Computed values

At the DFT-LDA level, the (100) surface of Ge4S3Se5 (C2) (5.1 Å thick film) (remark: doubtful: it includes the strain energy of another functional's geometry) shows a specific surface energy of 0.41 J m⁻².
According to GGA-PBEsol, BaSr2Nb3O9 (barium strontium niobium oxide) (P-3m1) has an average DOS within approximately ±0.4 eV of the Fermi level of 0.237 states/eV per atom and an excess enthalpy over a mechanical mixture of Pm-3m SrNbO3 and Pm-3m BaNbO3 of 1.568 meV/atom.
At the GGA-PBE level, the (100) surface of GaAl2N2As (P21) (15.5 Å thick film) shows an E_vac − E_CBM of 3.82 eV.
At the GGA-PBE level, the (100) surface of tetragonal InTe (I4/mcm) (8.6 Å film) shows an E_vac − E_CBM of 4.42 eV.
According to r2SCAN+D3(BJ), a P substitutional on S (PS) (site 5 of 8) in NbWMo2S8 (niobium tungsten molybdenum sulfide) (P1) (substituted fraction x = 1/24) has a substitution energy of 1.94 eV.
At the PBE+rVV10L level, TiSnTe4 (titanium tin telluride) (Imma) (remark: doubtful: it includes the strain energy of another functional's geometry) shows a formation energy from the elements of -0.37 eV atom⁻¹.
At the GGA-PBE level, a Zn substitutional on Ni (ZnNi) in B2 NiAl (Pm-3m) (substituted fraction x = 1/16) shows a substitution energy of 1.53 eV.
Experiment gives PbS (Fm-3m) a longitudinal speed of sound of 3450 m/s (300 K, ultrasonic pulse-echo), a transverse speed of sound of 1840 m/s, or 1.84 km/s (cubic, 298 K) and a Debye temperature of 228 K. According to PET-OMat-S (machine-learned potential), galena (PbS) (Fm-3m) has a longitudinal sound speed in the polycrystalline material of 3.385 km s⁻¹, an aggregate shear-wave velocity VS of 1.896 km s⁻¹ and a Debye temperature from elastic constants of 209.3 K.
At the PBEsol+D3(BJ) level, a neutral Si-site vacancy (VSi) in willemite-II Si3N4 (28-atom host supercell) shows a net μ_spin per cell of 4 μ_B and a maximum local spin moment of 0.542 μ_B.
Experimentally, GaTe0.5Se0.5 (alloy, monoclinic, C2/m) has a band gap of 1.8 eV (nanostructure, photoluminescence). According to HSE06@PBE, a nanosheet of Ga2TeSe (P3m1) (1-layer-thick film) has a calculated energy gap of 1.90 eV.
According to GGA-PBEsol, the (010) surface of Pd-Ni compound PdNi3 (P21/m) (5.4 Å thick film) has a vacuum work function of 4.97 eV.
At the GGA-PBEsol level, a nanosheet of Bi2Sb2SeTe5 shows an E_vac − E_CBM of 4.61 eV.